copper gallium oxide (space group Pna2$_1$) by PBEsol → calculated band gap 0.17 eV [experimental value: optical gap = 1.47 eV (at an unstated temperature, by diffuse reflectance, on a powder)]
ordered BeSe$_{0.5}$S$_{0.5}$ (space group P$\bar{4}$m2) by HSE06@PBE → calculated band gap 3.41 eV
ordered ZnS$_{0.875}$Se$_{0.125}$ (space group Pm), +3% axial strain along [010] at fixed cross-section by HSE06@PBE → calculated band gap 2.80 eV
Sb$_2$TaNbS$_8$, 2D sheet, -0.5% in-plane biaxial strain by PBE → calculated band gap 0.00 eV